At the DFT-PBEsol level, pseudobrookite-type aluminium titanate shows a heat of formation of -3.09 eV atom⁻¹. When it is measured, the formation enthalpy is -2625.5 kJ/mol (298 K). According to GW (G0W0 from r2SCAN), wurtzite BP (P63mc) (-1.2% uniaxial strain along [0001]) has a calculated E_gap of 1.82 eV. In the lab, unstrained BP (F-43m) shows a band gap of 2.0 eV (300 K). According to DFT-HSE06, Hf1 In3 Sc2 (P4/mmm, no. 123) has an average volume per atom of 22.0 Å³ per atom. At the DFT-PBEsol level, Hg5 Mg1 Se4 Te2 (P31m, no. 157) shows a bulk elastic modulus of 46 GPa. At the r2SCAN+D3(BJ)-ATM level, Ag1 Ga1 I4 (I-4, no. 82) (pressure: 3 GPa) shows a calculated smallest valence-to-conduction band gap at the same k-point of 2.449 eV. At the DFT-PBEsol level, Ag1 Pd2 Sn1 (P4mm, no. 99) (remark: doubtful) shows a mean magnitude of the group velocity on the Fermi surface of 5.736 10⁵ m/s. According to HSE06+D3(BJ), S5 Te3 Ti1 W3 (P3m1, no. 156) has a lowest zone-center optical phonon frequency (negative if imaginary) of 21.18 cm⁻¹. According to HSE03, La1 O1 P1 Zn1 (R-3m, no. 166) has a Debye temperature from elastic constants of 393.5 K.